Formula, Symmetry, System, observed, Method, Remark, Result
Ge₄SeS₃, Pm, -, -, LDA, -, calculated smallest direct gap 1.058 eV
Ag3Cu2In, P-6m2, -, -, PBE, -, lattice constant a 2.966 Å; lattice constant c 13.41 Å; density 9.195 g/cm³; mean distance to the nearest neighbour 2.768 Å; shortest distance from In to its first shell of neighbours 2.786 Å; longest distance from In to its first shell of neighbours 2.966 Å
tetragonal silver gallium disulfide, -, -, "density 4.72 g/cm³ (chalcopyrite, X-ray), a = 5.756, c = 10.299 Å (chalcopyrite, 301 K, X-ray powder diffraction)", r2SCAN, -, density 4.670 g/cm³; mean distance to the nearest neighbour 2.353 Å; lattice constant a 5.749 Å; lattice constant c 10.40 Å; shortest distance from Ag to another atom 2.552 Å
ZrSnS₄, -, "2D slab, +0.8% uniaxial strain in its plane, at right angles to a shortest lattice vector", -, LDA, -, ionization energy 6.7 eV
FePdPt₂, Pmmm, +1.5% shear strain between [010] and [100], -, PBEsol, -, net magnetic moment 0.0 μB/atom
NaLiGa₂Se₄, C222₁, -, -, r2SCAN, -, hole mass (harmonic mean over directions) 0.653 m_e
InPS4, I-4, "+3% uniaxial strain along [100], other dimensions held", unstrained InPS4 (I-4): band gap 3.44 eV, HSE06@PBE, -, calculated smallest direct gap 3.415 eV
tungsten(IV) sulfide, -, "2D slab, +1% uniaxial strain along a shortest lattice vector, other dimensions held", -, PBE, without LO-TO splitting, highest zone-center phonon frequency 419 cm-1
ditantalum pentoxide, Cmmm, -, Ta2O5 (phase not stated): formation enthalpy -2050 kJ/mol (293 K), SevenNet-0 (machine-learned potential), -, formation energy -2.9 eV/atom
bilayer Ruddlesden-Popper Sr₃Mo₂O₇, -, -, "a = 3.967, c = 20.588 Å (powder, X-ray diffraction)", PBE, -, lattice constant a 3.996 Å; lattice constant c 20.63 Å; density 5.712 g/cm³; mean distance to the nearest neighbour 2.147 Å; shortest distance from Sr to its first shell of neighbours 2.446 Å; longest distance from Sr to its first shell of neighbours 2.834 Å
Ta₃SbS₁₀, P4mm, -, -, r2SCAN, doubtful: it includes the strain energy of another functional's geometry, formation energy -0.4 eV/atom
MnLi, Pm3̄m, -, -, PBE, -, largest spin moment on one atom 3.789 μB
Li2TaNbSe6, R3, -, -, SevenNet-l3i5 (machine-learned potential), -, formation energy -0.8 eV/atom
ZrSi₄GeN₈, I4̄, -0.8% biaxial strain in the (001) plane, -, PBE, doubtful, hole mass (harmonic mean over directions) 2.161 m_e
DyMn₂CP, Cmcm, -, -, PBE, -, formation energy -0.7 eV/atom
Mg₂LaTaO₆, P4/mmm, -, -, SevenNet-l3i5 (machine-learned potential), -, formation energy -2.0 eV/atom